Calculated properties

Formula & Symmetry & Case & Theory & Remark & Result & lab value \\
\hline
Li₂BiInS₄ & Imma & - & r2SCAN & - & calculated VBM–CBM gap 1.39 eV & - \\
Ca2CoRhH6 & Fm-3m & - & r2SCAN & - & maximum local magnetic moment 1.05 μB; saturation magnetization 0.04 T; absolute spin polarisation at the Fermi level 60 %; energetic preference for ferromagnetism over the lowest-lying alternative ordering 47.7 meV per magnetic atom & - \\
Li2SiTe3 & Cmc21 & - & r2SCAN+rVV10 & - & cell volume per atom 29.4 A^3/atom & - \\
ScGaP₂S₆ & R3 & - & r2SCAN+rVV10 & - & cell volume per atom 24.6 A^3/atom & - \\
SrPtBi & Pnma & - & linear response in r2SCAN & - & electron-phonon coupling constant λ (r2SCAN) 0.46 & - \\
KMo₃Se₉ & P1 & - & r2SCAN+rVV10 & - & density ρ 5.46 g/cm³; decomposition energy ΔEd (compound minus competing phases) 62 meV per atom; cohesive energy per atom 3.97 eV/atom; density of states at the Fermi level 0.08 per eV per atom & - \\
CuGa2Si2As5 & C2 & - & an optimally tuned hybrid (PBE-based) & - & tuned short-range Hartree–Fock exchange fraction 25.5 %; spread of the Wannier function used for tuning 3.46 Å² & - \\
Ge₂SiO₄(BO₃) & P1 & - & HSE06 & - & calculated direct gap Eg^dir 5.22 eV & - \\
alpha-As2Te3 & C2/m & - & r2SCAN+D4 & - & cell volume per atom 29.6 A^3/atom & volume = 28.47 Å³/atom (diffraction) \\
β-LuAlB₄ & - & - & r2SCAN+rVV10 & - & E_f -0.55 eV/atom & - \\
cubic Ba₂CaWO₆ & - & - & HSE06 & - & cell volume per atom 14.8 A^3/atom & Ba2CaWO6 (I4/m): volume = 14.81 Å³/atom (diffraction) \\
Be₂Nb₂O₅ & R3m & - & r2SCAN & - & E_f -2.39 eV/atom & - \\
In₂ZrSi₃O₉ & P6₃/m & - & HSE06 & - & calculated direct gap Eg^dir 3.58 eV; density ρ 4.16 g/cm³; decomposition energy ΔEd (compound minus competing phases) 81 meV per atom & - \\
K2TiBr6 & Fm-3m & - & r2SCAN+rVV10 & - & magnetization M 0.00 μB/atom & - \\
Na₄TiSe₄ & Pnma & gap: HSE06 & the Bethe-Salpeter equation (on r2SCAN's bands) & - & S1 exciton binding energy (BSE) 1.238 eV; energy of the first bright exciton relative to the lowest singlet exciton 267 meV; energy spacing from the lowest singlet exciton (S1) to the first nondark one 0.000 meV & - \\
KIO₃ & P2₁2₁2₁ & - & r2SCAN & - & magnetization M 0.00 μB/atom & - \\
cubic perovskite BaCeO₃ & - & - & the Bethe-Salpeter equation (on r2SCAN's bands) & - & S1 exciton binding energy (BSE) 0.941 eV; ΔEST 253.1 meV & - \\
SrSn₂Cl₆ & P3 & wavelength: 1550 & at 1550 nm, r2SCAN carried to HSE06's gap by Miller's rule & - & largest effective NLO coefficient among phase-matching directions at 1550 nm 2.98 pm/V; phase-matched figure of merit d_eff²/n³ at 1550 nm 1.00 pm²/V²; powder SHG coefficient at 1550 nm 4.16 pm/V; second-order nonlinear coefficient d at 1550 nm for identically polarised fields, maximised over direction 5.97 pm/V & - \\
OsSbAs & Pmn2₁ & - & r2SCAN & without LO-TO splitting & maximum zone-center phonon frequency (no LO-TO splitting) 284 cm⁻¹ & - \\
NaBeBO3 & P63/m & - & r2SCAN & - & electronic contribution to the dielectric constant 2.51 & - \\
Ca₂YAgSe₄ & Cmmm & - & r2SCAN+rVV10 & without LO-TO splitting & maximum zone-center phonon frequency (no LO-TO splitting) 252 cm⁻¹ & - \\
CsAgTe & Cmce & - & r2SCAN+rVV10 & - & cell volume per atom 38.6 A^3/atom & - \\
NbP₅O₁₅ & P1 & - & r2SCAN & without LO-TO splitting & maximum zone-center phonon frequency (no LO-TO splitting) 1369 cm⁻¹ & - \\
K₅Bi₄ & C2/m & - & r2SCAN+rVV10 & - & width of the transparency window above the lowest plasmon 0.00 eV; photon-energy span of the hyperbolic band 0.19 eV; C*ab 6; lightness index L* 59; a* (CIE 1976 L*a*b*) 1; b* -6 & - \\